Computed values

compound  space group  system  method  remark  highest Γ-point phonon frequency [1/cm]  experiment
AgCs$_{3}$Br$_{2}$  No. 139  -  GGA-PBEsol  without LO-TO splitting  72  -
barium monoferrite (Fe$_{2}$BaS$_{4}$)  -  -  GGA-PBEsol  without LO-TO splitting  437  -
Au2AgGa  P4/mmm  -  PET-OMat-S (machine-learned potential)  without LO-TO splitting  138  -
γ-CsPbI3  Pnma  -  GGA-PBEsol  without LO-TO splitting  116  -
C40 vanadium disilicide  -  +2.4% uniaxial strain along [11-20], other dimensions held  r²SCAN  without LO-TO splitting  424  -
Cd3Hg2SSe4  R3m  -  GGA-PBEsol  without LO-TO splitting  269  -
VLa$_{2}$ZnO$_{6}$  No. 148  -  GGA-PBEsol  without LO-TO splitting  706  -
B-Ta2O5  C2/c  at 9 GPa  r²SCAN  without LO-TO splitting  979  -
CsNiH  Cmcm  -  PET-MAD-S 1.6 (machine-learned potential)  without LO-TO splitting  1427  -
GaRuSr$_{2}$  No. 160  -  HSE  without LO-TO splitting  245  -
GaInCa$_{6}$O$_{2}$  No. 225  at 4 GPa  GGA-PBEsol  without LO-TO splitting  364  -
Nb3Au  Pm-3n  -  r²SCAN  without LO-TO splitting  213  -
InY$_{5}$N$_{6}$  No. 10  +2.4% biaxial strain in the (010) plane  r²SCAN  without LO-TO splitting  558  -
MnRh  No. 166  -  GGA-PBEsol  not the ground state; doubtful; without LO-TO splitting  300  -
TaLa$_{2}$NaO$_{6}$  No. 14  +1% uniaxial strain along [100]  GGA-PBEsol  without LO-TO splitting  724  -
bismuth tetratitanate  No. 12  +2% biaxial strain in the (001) plane  PET-OMat-S (machine-learned potential)  without LO-TO splitting  845  -
Ga$_{2}$Zn$_{2}$O$_{5}$  No. 160  +1.5% biaxial strain in the (10-10) plane  r²SCAN  without LO-TO splitting  694  -
AlGaSSe$_{2}$  No. 9  -4.5% biaxial strain in the (001) plane, other dimensions held  r²SCAN  without LO-TO splitting  504  -
CdPb$_{6}$STe$_{6}$  No. 160  -1.5% biaxial strain in the (0001) plane  MACE-MPA-0 (machine-learned potential)  without LO-TO splitting  210  -
divanadium nitride  No. 58  -  GGA-PBEsol  without LO-TO splitting  664  -
Hg$_{3}$SeTe$_{2}$  No. 44  -  r²SCAN  without LO-TO splitting  160  -
ThCs$_{2}$Br$_{5}$I  No. 107  +1.6% uniaxial strain along [100]  PBE0  without LO-TO splitting  186  -
L10 iron platinum  No. 123  +1% uniaxial strain along [100]  HSE  without LO-TO splitting  239  -
SnIn$_{2}$AgAu$_{2}$  No. 115  -0.75% biaxial strain in the (001) plane  HSE12s  without LO-TO splitting  147  -
TaLaCaSrO$_{6}$  No. 8  -  r²SCAN  without LO-TO splitting  776  -
Cd$_{2}$Ir  No. 225  on the lattice of IrIn2  vdW-DF-C09  without LO-TO splitting  144  -
Pb$_{5}$S$_{2}$Se$_{2}$Te  No. 160  +2% uniaxial strain along [0001]  HISS  without LO-TO splitting  230  -
SnAu$_{2}$Cu$_{3}$  No. 12  -1% biaxial strain in the (010) plane  r²SCAN  without LO-TO splitting  187  -
zircon-type hafnium orthosilicate  -  at 5 GPa  GGA-PBEsol  without LO-TO splitting  1046  HfSiO4 (I41/amd) at ambient pressure: highest zone-centre phonon = 1018 cm⁻¹ (Raman spectroscopy)
SnAlNaO₄  I4̄, no. 82  -  r²SCAN  without LO-TO splitting  810  -
RhIrBaO$_{6}$  No. 149  -0.5% uniaxial strain along [0001]  SevenNet-0 (machine-learned potential)  without LO-TO splitting  594  -
SnFr$_{2}$Cl$_{4}$  No. 139  -  r²SCAN  without LO-TO splitting  184  -